At the PET-OMAD-S+D3(BJ) (machine-learned potential) level, Cs2SrZn2S4 [No. 12] shows a Voigt–Reuss–Hill shear modulus of 21.55 GPa, an E_Hill of 53.53 GPa, a maximum zone-centre vibrational frequency of the computational cell of 326.1 cm^-1, a ν_VRH of 0.242, a v_L (polycrystal) of 3.776 km s⁻¹ and a polycrystalline shear wave velocity of 2.202 km s⁻¹.
At the sX-LDA level, HfSeTe [No. 156] (at a pressure of 3 GPa) shows a near-Fermi-level density of states (DOS, window half-width ≈ 0.2 eV) of 0.214 states/eV per atom.
According to DFT (PBEsol), MoAs2 [No. 194] (lattice fixed to that of CrAs2) has a near-Fermi-level density of states (DOS, window half-width ≈ 0.2 eV) of 0.172 states/eV per atom.
At the DFT (r2SCAN) level, CsTaOCl4 [No. 5] shows a lattice parameter b of 3.960 Å, a cell length c of 8.137 Å, a ρ of 4.123 g/cm^3, a mean nearest-neighbour (NN) spacing of 2.373 Å, a lattice angle β of the conventional cell of 110.9 degrees and a mean Cl NN distance of 2.390 Å.
At the DFT-LDA level, Ge2SO3 [No. 8] (remark: doubtful: it includes the strain energy of another functional's geometry) shows a formation energy referenced to the P63mc phases of GeS2 and GeO2 of 104.1 meV atom⁻¹.
At the DFT (r2SCAN) level, TaAl5 [No. 123] shows a ρ of 5.412 g/cm^3, a mean nearest-neighbour (NN) spacing of 2.819 Å, an a-axis length of 2.823 Å, a cell length c of 12.16 Å and a mean distance d_avg of the 12 nearest atoms from the Al site of 2.834 Å.
According to GAM, LaIrPt [No. 187] has a near-Fermi-level density of states (DOS, window half-width ≈ 0.2 eV) of 0.377 states/eV per atom, an average electron speed at the Fermi level of 1.627 10⁵ m/s, a Voigt–Reuss–Hill shear modulus of 34.56 GPa, an E_Hill of 92.86 GPa, an elastic stiffness constant C11 of 193.5 GPa and an elastic stiffness constant C12 of 128.3 GPa.
According to vdW-DF-cx, KMgZnBO3Br2 [No. 146] has a volume of 23.0 Å^3/atom.
At the hybrid DFT (HSE06) level, Cs2PdPt2Se4 [No. 69] shows a theoretical VBM–CBM gap of 1.71 eV.
According to DFT (PBEsol), Mg2ScSn [P4/mmm] has a near-Fermi-level density of states (DOS, window half-width ≈ 0.2 eV) of 0.375 states/eV per atom, an average electron speed at the Fermi level of 6.392 10⁵ m/s, a Voigt–Reuss–Hill shear modulus of 44.83 GPa, an E_Hill of 107.8 GPa, an elastic stiffness constant C11 of 109.8 GPa and an elastic stiffness constant C12 of 50.66 GPa.
According to DFT (r2SCAN), WAu5 [No. 65] (lattice fixed to that of WIr5) has a lowest zone-centre optic mode frequency (negative when imaginary) of 111.7 cm^-1.
According to hybrid DFT (HSE06), NdInOSe2 [No. 129] has a theoretical VBM–CBM gap of 0.00 eV.
At the DFT (r2SCAN) level, Ga2AlP3 [No. 119] (biaxial ε_∥ = +3%, (001) plane) shows an out-of-plane strain normal to (001) of -2.768 %.
At the BEEF-vdW level, ordered Cd0.5Zn0.5Se0.25Te0.75 [No. 115] shows a volume of 31.9 Å^3/atom.
According to DFT-LDA, Sr2SnI6 [No. 12] (biaxial ε_∥ = -1.5%, (001) plane) has a volume of 39.7 Å^3/atom.
According to optB88-vdW, gamma′-TiNi3 has a volume of 11.7 Å^3/atom. Experimentally, TiNi3 (P63/mmc) has a volume of 11.67 Å³/atom (diffraction).
According to mBEEF, Ag3Al [No. 166] has a volume of 16.8 Å^3/atom.
According to DFT (r2SCAN), Fe8CoNi3 [No. 12] (remark: doubtful: the cell and its end members may not have kept one structure) has a formation energy referenced to the I4/mmm phases of Fe2Co and Fe2Ni of 0.522 meV atom⁻¹.
According to r2SCAN+D3(BJ), ordered Mg0.5Cd0.5Te0.5S0.5 [No. 6] has an E_f of -0.91 eV/atom.
According to DFT (PBEsol), HfGeO4 [No. 141] (remark: without LO-TO splitting) has a top zone-centre optical mode of 892 cm^-1.
At the DFT (PBEsol) level, Ti2MoNi [No. 225] shows an elastic stiffness constant C44 of 76.86 GPa, a ν_VRH of 0.301, a v_L (polycrystal) of 6.315 km s⁻¹, a polycrystalline shear wave velocity of 3.369 km s⁻¹ and a Debye temperature derived from elastic moduli of 464.3 K.
According to PET-OMat-S (machine-learned potential), LaNiPdAs2 [F222] has a maximum zone-centre vibrational frequency of the computational cell of 226.5 cm^-1 and a formation energy referenced to the I4/mmm phases of LaNi2As2 and LaPd2As2 of 37.24 meV atom⁻¹.
At the hybrid DFT (HSE06) level, CsSnH [No. 40] (shear strain of +2.25% between the [010] and [100] directions) shows a theoretical direct band gap of 1.128 eV, a strain energy per atom of 0.145 meV atom⁻¹ and a tangential stress of 0.060 GPa.
According to r2SCAN+SOC, SnGe2 [P-3m1] (-0.5% biaxial strain in the (0001) plane) has a near-Fermi-level density of states (DOS, window half-width ≈ 0.2 eV) of 0.029 states/eV per atom, a strain energy per atom of 0.591 meV atom⁻¹ and an average in-plane stress (σ_xx + σ_yy)/2 (tensile > 0) of -0.705 GPa.